Simulation summary

PBE gives TlGaPAs (R3m) (using the InGaPAs cell parameters) (remark: doubtful) a density of states within about 0.2 eV of the Fermi level of 0.049 states/eV per atom.
LDA predicts that ordered Ga₀.₂₅Al₀.₇₅N (P4̄3m) (remark: without LO-TO splitting) has a highest zone-center phonon frequency of 716 cm-1.
Stillinger-Weber (force field) predicts that ordered Cd₀.₅Zn₀.₅S₀.₅Se₀.₅ (P3m1) (biaxial ε∥ = -0.75%, (0001) plane) has a lowest optical phonon at the zone centre (negative if imaginary) of 93.84 cm⁻¹.
r2SCAN gives Ta2O5 (Pmm2) (+0.75% shear strain between [001] and [100]) a hole mass (harmonic mean over directions) of 1.812 m_e, an energy relative to the unstrained cell of 0.169 meV/atom and a shear stress of 0.573 GPa.
optB88-vdW predicts that titanium(III) nitride (TiN) (using the HfN cell parameters) has an elastic constant C44 of 131.1 GPa, a Poisson's ratio (Hill average) of 0.143, a longitudinal speed of sound in a polycrystal of 7.419 km/s, a transverse speed of sound in a polycrystal of 4.788 km/s and an elastic Debye temperature of 688.4 K. As measured, unstrained TiN (B1, Fm-3m) has a Debye temperature of 636 K (calorimetric, computed per mole of metal atoms only, low-temperature specific heat). As measured, unstrained TiN (Fm-3m) has a Poisson's ratio of 0.25, a longitudinal speed of sound of 9.4 km/s (Brillouin scattering) and a transverse speed of sound of 5.72 km/s (Brillouin scattering). As measured, unstrained TiN (cubic, Fm-3m) has a C44 of 163 GPa.
PET-OMAD-S (machine-learned potential) gives a sheet of MoSeTe a lowest optical phonon at the zone centre (negative if imaginary) of 134.7 cm⁻¹.
MS2 predicts that NbRu (P4/mmm) has a calculated band gap of 0.00 eV.
MS2 gives Rb₂TeBrF₆ (Fm3̄m) a calculated band gap of 0.00 eV.
PBE predicts that Mg₂InN (Cmcm) has a volume of 17.4 Å³/atom.
PBE predicts that antiperovskite MgCCo₃ (Pm3̄m) (ferromagnetic configuration) has a lattice constant a of 3.771 Å, a density of 6.597 g/cm³ and a mean distance to the nearest neighbour of 2.042 Å. When MgCCo3 (Pm-3m) is measured, a = 3.802 Å (powder X-ray diffraction).
r2SCAN gives HfO2 (Pca21) a calculated band gap of 4.87 eV. Experimentally, HfO2 (monoclinic, P21/c) has a band gap of 5.7 eV.
LDA predicts that In4Al2P3As3 (Cm) has a mean electron effective mass of 0.07 m_e.
r2SCAN+rVV10 predicts that ordered ZrSnS₃.₅Se₀.₅ (P3m1) (external pressure of 0.5 GPa) has a volume of 23.0 Å³/atom.
PBE+D3(BJ) gives W₃S₅Se (Cm) (biaxial ε∥ = +1%, (001) plane) a longest distance from S to its first shell of neighbours of 2.418 Å and a strain normal to the (001) plane of -0.516 %.
rev-vdW-DF2 predicts that Sn5C4Ge (R3m) has a volume of 18.4 Å³/atom.
LDA predicts that Pd₃Ni₅Si₈ (Cm) has a density of states within about 0.4 eV of the Fermi level of 0.271 states/eV per atom.
AM05 gives Co₂ZrPt₂ (I4/mmm) a calculated band gap of 0.00 eV.
PET-MAD-S 1.6+D3(BJ) (machine-learned potential) predicts that ordered Al₀.₂₅Ga₀.₇₅Sb (P4̄3m) (under uniaxial strain of -1.2% in the [111] direction) has a volume of 28.4 Å³/atom.
rev-vdW-DF2 predicts that MoSn₂S₆ (R3̄) (remark: doubtful: the reference from which the result counts may be unsound) has a formation energy of -0.54 eV/atom.
r2SCAN gives Al₄HfGeSi₂O₁₄ (Cm) a mean electron effective mass of 0.52 m_e.
PBE+D4 gives GaBP2 (R3m) (+2% biaxial strain in the (0001) plane) a volume of 16.1 Å³/atom.
PBEsol predicts that Ta3Nb2C5 (R-3m) (-1% uniaxial strain along [11-20]) has a volume of 10.9 Å³/atom.
WC predicts that cubic CaTiO3 (Pm-3m) has a calculated smallest direct gap of 2.299 eV. In experiments on CaTiO3 (orthorhombic perovskite, Pnma), the smallest direct gap is 3.5 eV (Gamma-Gamma, approximate).
GW (G0W0@PBE) predicts that magnesium germanium nitride (MgGeN₂) (R3m) has a calculated band gap of 1.22 eV. Experimentally, MgGeN2 (Pna21) has a band gap of 4.28 eV (film, optical transmittance).